Calculated properties

Fr$_2$Bi$_3$ in Fmmm / TM (remark: doubtful: it includes the strain energy of another functional's geometry) / formation energy: -0.3 eV/atom
Ba$_3$ZnP$_2$O in P4/mmm / WC (remark: doubtful: it includes the strain energy of another functional's geometry) / formation energy: -1.2 eV/atom
hexagonal lanthanum oxysulphide / PBEsol / formation energy: -3.2 eV/atom [expt.: formation enthalpy = -1724 kJ/mol (powder, average of compiled experimental values)]
Cu$_2$ZnSiS$_3$Te in Cc / PET-OMat-S (machine-learned potential) / formation energy: -0.4 eV/atom
Ni2Ag4Cu3Sn3 in P3m1 / LAK (remark: doubtful: it includes the strain energy of another functional's geometry) / formation energy: 0.3 eV/atom
CaAgSb in P$\bar{6}$m2 / HSE06 (remark: doubtful: it includes the strain energy of another functional's geometry) / formation energy: -0.7 eV/atom
Pb5SiO8 in P-1 / LAK (remark: doubtful: it includes the strain energy of another functional's geometry) / formation energy: -1.6 eV/atom
ScGeSbTe$_4$ in R3m / r2SCAN+rVV10 / formation energy: -0.6 eV/atom